GFN1-xTB (tight binding) predicts that anatase (TiO2) (uniaxially strained by -1.2% along [001]) (remark: without LO-TO splitting) has a maximum zone-center phonon frequency (no LO-TO splitting) of 532 cm^-1. Measurements on unstrained TiO2 (anatase, I41/amd) find a highest zone-centre phonon of 639 cm⁻¹ (powder, Raman).
PBEsol gives rutile NiF2 a largest atomic spin magnetic moment of 1.589 μB. Measurements on it find an ordered moment of 2 μB (rutile, for Ni).
PBE+D3(BJ) gives AlVAs2I2 (space group Cm, No. 8) (uniaxially strained by -1.5% along [010]) a DOS within ~0.2 eV of EF of 0.327 states/eV per atom, a spin polarisation near the Fermi level of 17.15 %, a largest atomic spin magnetic moment of 0.760 μB, a strain energy Es of 1.581 meV/atom and an applied uniaxial stress (σ > 0 for tension) of -1.200 GPa.
PBEsol gives a freestanding sheet of ordered WSe1.5S0.5 (uniaxial strain εxx = +3%, x ∥ shortest lattice vector) a CBM depth below vacuum of 3.9 eV.
PET-OMat-S (machine-learned potential) gives TiBrCl (space group Fddd, No. 70) a largest normal-mode wavenumber at the simulation cell's Brillouin-zone center of 221.0 cm^-1 and an E − E(P4/nmm ordering) of -1.475 meV/atom.
LDA predicts that Ta3NbS10 (space group Pm) has a DOS within ~0.4 eV of EF of 0.472 states/eV per atom.
mBJ predicts that Ti4Pt3NiGe4 (space group R3m, No. 160) ((0001) biaxial strain, ε = -1.5%) (remark: doubtful) has a CBM effective mass of 2.41 mₑ.
r²SCAN gives LiAlO2 (space group P3m1, No. 156) an E_f of -2.8 eV/atom. As measured, LiAlO2 (P41212) has a formation enthalpy of -1190 kJ/mol (298 K, Kubaschewski's thermochemical tables).
PBE+D3(BJ) predicts that Mg3H4O5 (space group P-3m1, No. 164) has a theoretical Eg^dir of 4.092 eV.
LAK gives C14 Laves phase TiFe2 (space group P6_3/mmc, No. 194) ((0001) biaxial strain, ε = -3%) (remark: doubtful) a magnetic moment of 1.1 Bohr magnetons per atom.
r²SCAN gives LaB3C3 (space group R3m) an average volume per atom of 10 Å³ per atom.
r²SCAN+SOC predicts that TaVN2 (space group P-6m2, No. 187) ((0001) biaxial strain, ε = +1%) has a DOS within ~0.2 eV of EF of 0.063 states/eV per atom.
PBE gives Ta2Ni3Si Laves phase a magnetic moment of 0.0 Bohr magnetons per atom.
PET-OMat-S (machine-learned potential) predicts that ordered AlAs0.5Sb0.5 (space group P3m1, No. 156) has a GH of 32.01 GPa, an isotropic Young's modulus in the Voigt–Reuss–Hill (VRH) scheme of 80.84 GPa, a C11 of 102.6 GPa, a C12 of 38.35 GPa, a C13 of 27.99 GPa and a C33 of 117.0 GPa.
LDA gives Hf5NbN6 (space group C2/m, No. 12) ((001) biaxial strain, ε = -1.5%) a DOS within ~0.4 eV of EF of 0.295 states/eV per atom.
GFN1-xTB (tight binding) gives rock-salt TiC (space group Fm-3m, No. 225) (remark: without LO-TO splitting) a maximum zone-center phonon frequency (no LO-TO splitting) of 381 cm^-1.
PBE+U predicts that LiLuCrO4 (space group P4/nmm, No. 129) has an E_f of -2.7 eV/atom.
PBE gives rhombohedral BaTiO3 (space group R3m) (+1.5% biaxial strain in the (0001) plane) a cell length a of 5.835 Å, a lattice constant c of 7.074 Å, a crystal density of 5.570 g/cm³, an avg. NN distance rNN of 2.055 Å, a shortest O–neighbor distance in the first coordination shell of 1.868 Å and a maximum first-shell O–neighbour separation r_max of 1.868 Å. As measured, unstrained BaTiO3 (R3m) has a = 5.656, c = 6.953 Å (diffraction). As measured, unstrained BaTiO3 (tetragonal, P4mm) has a density of 6.02 g/cm³ (calculated from crystal structure).
PBEsol predicts that a freestanding sheet of GaSe has a mean 2D Young's modulus of 73.63 N/m.
PBE+D3(BJ) predicts that ordered GaTe0.25Se0.75 (space group P3m1, No. 156) has a CBM effective mass of 0.09 mₑ.
LDA gives BaCaF2Cl2 (space group P4mm, No. 99) (under uniaxial strain of +1.6% in the [001] direction, other dimensions fixed) an avg. NN distance rNN of 2.613 Å, a shortest F–neighbor distance in the first coordination shell of 2.356 Å and a maximum first-shell F–neighbour separation r_max of 3.035 Å.
PET-MAD-S 1.6 (machine-learned potential) predicts that GaScNAs (space group P3m1) has a GH of 41.00 GPa, an isotropic Young's modulus in the Voigt–Reuss–Hill (VRH) scheme of 107.3 GPa, a C11 of 172.2 GPa, a C12 of 79.42 GPa, a C13 of 51.19 GPa and a C33 of 141.8 GPa.
HSE06 gives In8MoSSe6 (space group P3m1, No. 156) a theoretical band gap of 0.0 eV.
PBE+D3(BJ) gives ordered Ge0.75Si0.25O2 (space group C2/m, No. 12) a CBM effective mass of 0.28 mₑ.